Simulation summary

Compound, Space group, System, Theory, Remark, Result, observed
MgAgAl4, C2/m, +0.8% biaxial strain in the (001) plane, EAM (force field), -, lowest q = 0 optical phonon frequency ν_opt (minus sign if imaginary) 73.13 cm⁻¹, -
LaPtGe₂Si, I4mm, -, SevenNet-l3i5 (machine-learned potential), -, lowest q = 0 optical phonon frequency ν_opt (minus sign if imaginary) 68.77 cm⁻¹, -
NaBiHf₂O₆, R3, -, DFT (PBEsol), -, lowest q = 0 optical phonon frequency ν_opt (minus sign if imaginary) 105.0 cm⁻¹, -
Ge₃C, Imm2, -, r2SCAN meta-GGA, -, enthalpy of formation 0.67 eV per atom, -
Cd₂Sn₂SeTe₃, R3m, -, r2SCAN meta-GGA, without LO-TO splitting, ω_max(Γ) 141 cm⁻¹, -
In₅N₂As₂Sb, R3m, -, DFT-LDA, -, volume 23.3 Å3/atom, -
TiInSi, Cmcm, -, PET-OMAD-S (machine-learned potential), without LO-TO splitting, ω_max(Γ) 331 cm⁻¹, -
face-centered cubic palladium, -, +0.8% isotropic strain within the (110) plane, HSE06 hybrid DFT, -, volume 15.0 Å3/atom, unstrained Pd (Fm-3m): volume 14.75 Å³/atom (diffraction)
SiSSe, I2₁2₁2₁, -, M06-2X, -, theoretical band gap 5.88 eV, -
Cu2SnS3, Cc, +1% uniaxial strain along [001], HISS, -, volume 20.2 Å3/atom, unstrained Cu2SnS3 (Cc): volume 20.11 Å³/atom (diffraction)
tetragonal zircon bismuth vanadate, I4₁/amd, +0.75% isotropic strain within the (001) plane, HSE06 hybrid DFT, -, theoretical lowest direct bandgap 3.958 eV; total energy per atom referenced to zero strain 0.897 meV/atom; mean in-plane stress σ∥ (positive = tensile) 1.323 GPa, -
VPt, P4/mmm, +1% biaxial strain in the (001) plane, DFT (PBEsol), without LO-TO splitting, ω_max(Γ) 225 cm⁻¹, -